First-principles data

At the rev-vdW-DF2 level, orthorhombic MoPt (space group Pmma, orthorhombic) shows a formation energy of -0.34 eV per atom.

According to PBE, CoB (space group Pnma) has a formation energy of -0.40 eV per atom.

At the HSEsol level, zircon-type yttrium chromate(V) shows a formation energy of -2.67 eV per atom.

According to r2SCAN+D4, rock-salt EuS (space group Fm-3m) has a formation energy of -2.49 eV per atom. Experimentally, it has a formation enthalpy of -451.9 kJ/mol (cubic, 298 K).

According to HSE06+D3, tetragonal ThOSe (thorium oxide selenide) (space group P4/nmm, tetragonal) has a formation energy of -3.21 eV per atom.

At the r2SCAN0 level, klockmannite cupric selenide shows a formation energy of -0.25 eV per atom. In experiments on it, the formation enthalpy is -39.6 kJ/mol (at 298 K, by calorimetry).

According to LDA, NaIn(TeO3)2 (space group Pbca) has a formation energy of -1.57 eV per atom.

According to RPBE, NaCeP2Se6 (space group P21/c) has a formation energy of -0.72 eV per atom.

At the BEEF-vdW level, monoclinic MnWO4 (manganese tungsten oxide) (space group P2/c, monoclinic) shows a formation energy of -2.04 eV per atom. In experiments on it, the formation enthalpy is -1305 kJ/mol (monoclinic, 298 K).

According to PET-MAD (a learned potential that was trained on r2SCAN), at its own relaxed structure and not DFT's, AuI (space group P42/ncm) has a formation energy of -0.08 eV per atom. As measured, it has a formation enthalpy of 0 eV/atom (powder, 298.15 K, evaluated thermochemical table).

At the HSE06 level, chalcopyrite-type zinc germanium diphosphide shows a formation energy of -0.28 eV per atom. Experimentally, ZnGeP2 (I-42d) has a formation enthalpy of -96.7 kJ/mol.

At the r2SCAN level, tetragonal K3NaSn3Se8 (space group P4/nbm, tetragonal) shows a formation energy of -0.92 eV per atom.